Simulation summary

Li2UN2 (11-20) surface [P-3m1, no. 164], 6.9 Å thick film by PBEsol+SOC => net magnetic moment 0.33 μB per atom
NiFe, (110) film, approximately 10 Å thick, {110} in cubic notation by r²SCAN => net magnetic moment 1.87 μB per atom
Rh3Co3Ru2 [P2/m, no. 10] by BEEF-vdW => net magnetic moment 0.59 μB per atom
ZrTiSi, (001) film, around 7 Å in thickness, indices relative to the ordered structure's axes, outermost Zr exchanged for V by GGA-PBEsol => net magnetic moment 0.08 μB per atom
Al2MnWO8 [Cmmm, no. 65] by AM05 => net magnetic moment 0.25 μB per atom
Ba2TmCu3O6 [P4/mmm] by r²SCAN+SOC => net magnetic moment 0.17 μB per atom
UTi2O6 [C2/m], (010) surface, 5.6 Å film by GGA-PBEsol => net magnetic moment 0.22 μB per atom
PrZnSbO [P4/nmm, no. 129] by PBEsol+SOC => net magnetic moment 0.50 μB per atom
FeCoNi3 [I4mm, no. 107] by LDA => net magnetic moment 1.15 μB per atom
gadolinium phosphide, (001) film, ~8 Å thick, outermost Gd replaced by Zr by HSE => net magnetic moment 1.18 μB per atom
iron(II,III) sulfide [P6_3/m, no. 176] by SCAN+rVV10 => net magnetic moment 1.50 μB per atom [measured: Fe3S4 (Fd-3m): saturation moment per atom 0.5343 μB (powder, 5 K, magnetometry)]
V2Ni3 (001) surface [Cmcm, no. 63], 8.2 Å thick film by v2-sregTM (remark: doubtful) => net magnetic moment 0.32 μB per atom